Computed values

## H₅InRb₂ (P4/mmm)
PET-OMAD-S (machine-learned potential) results
remark: without LO-TO splitting
highest zone-center phonon frequency: 1326 cm-1

## Rb4NaLiB2P4 (Cm)
SevenNet-l3i5 (machine-learned potential) results
remark: without LO-TO splitting
highest zone-center phonon frequency: 1072 cm-1

## Co₃Mn₂Ni₂Pt (Pmm2)
MACE-MPA-0 (machine-learned potential) results
remark: without LO-TO splitting
highest zone-center phonon frequency: 254 cm-1

## Sb₂WZr₆ (P6̄2m)
PET-OMat-S (machine-learned potential) results
remark: without LO-TO splitting
highest zone-center phonon frequency: 204 cm-1

## LuPo (P63/mmc)
WC results
remark: without LO-TO splitting
highest zone-center phonon frequency: 128 cm-1

## VFe6Ni7 (P4/mmm)
PET-OMat-S (machine-learned potential) results
remark: without LO-TO splitting
highest zone-center phonon frequency: 283 cm-1

## Ta5VPd2 (P-4m2)
MACE-MPA-0 (machine-learned potential) results
remark: without LO-TO splitting
highest zone-center phonon frequency: 152 cm-1

## BeCd₃Se₆Zn₂ (P3m1)
PET-MAD-S 1.6 (machine-learned potential) results
remark: without LO-TO splitting
highest zone-center phonon frequency: 536 cm-1

## YAG (Ia3̄d), fixed Y₃Fe₅O₁₂ cell
PBEsol results
remark: without LO-TO splitting
highest zone-center phonon frequency: 816 cm-1
measured: unstrained Y3Al5O12 (garnet, Ia-3d): highest zone-centre phonon 857 cm⁻¹ (powder, 300 K, Raman spectroscopy)

## Rb2AgCrI6 (P-3m1)
SevenNet-l3i5 (machine-learned potential) results
remark: without LO-TO splitting
highest zone-center phonon frequency: 204 cm-1

## Co₇V (P6̄m2)
r2SCAN results
remark: doubtful; without LO-TO splitting
highest zone-center phonon frequency: 292 cm-1

## AsInNa (C2/m)
PBEsol results
remark: without LO-TO splitting
highest zone-center phonon frequency: 207 cm-1

## cotunnite (lead chloride) (Pnma), +2.25% [010]/[100] shear strain
r2SCAN results
remark: without LO-TO splitting
highest zone-center phonon frequency: 223 cm-1

## MoNb₇ (P4/mmm)
GFN1-xTB (tight binding) results
remark: without LO-TO splitting
highest zone-center phonon frequency: 176 cm-1

## HgBr2 (Cmc21)
rev-vdW-DF2 results
remark: without LO-TO splitting
highest zone-center phonon frequency: 228 cm-1

## ScNi3Ga2 (P63/mmc)
HSE06 results
remark: without LO-TO splitting
highest zone-center phonon frequency: 258 cm-1

## Ba₃O₉TaTi₂ (P3̄m1)
MACE-MPA-0 (machine-learned potential) results
remark: without LO-TO splitting
highest zone-center phonon frequency: 652 cm-1

## LiNaNiO₂Rb (I4̄m2)
PBEsol results
remark: without LO-TO splitting
highest zone-center phonon frequency: 656 cm-1

## C₄H₅NO₄Se (P1̄)
MACE-MPA-0+D3(BJ) (machine-learned potential) results
remark: without LO-TO splitting
highest zone-center phonon frequency: 3164 cm-1

## In5AlN3Sb3 (Amm2)
MACE-MPA-0 (machine-learned potential) results
remark: without LO-TO splitting
highest zone-center phonon frequency: 604 cm-1

## Cu₂LaO₄Sc (P3̄m1)
GAM results
remark: without LO-TO splitting
highest zone-center phonon frequency: 653 cm-1

## BrF₃Rb₄ (Pmmm)
SevenNet-l3i5 (machine-learned potential) results
remark: without LO-TO splitting
highest zone-center phonon frequency: 193 cm-1

## silica (Ia3̄d), +1.5% biaxial (111) strain at constant perpendicular cell length
PBEsol results
remark: without LO-TO splitting
highest zone-center phonon frequency: 1166 cm-1
measured: unstrained SiO2 (P42/mnm): highest zone-centre phonon 966.2 cm⁻¹ (Raman)

## MnNb₄ (C2/m)
PBEsol results
remark: without LO-TO splitting
highest zone-center phonon frequency: 243 cm-1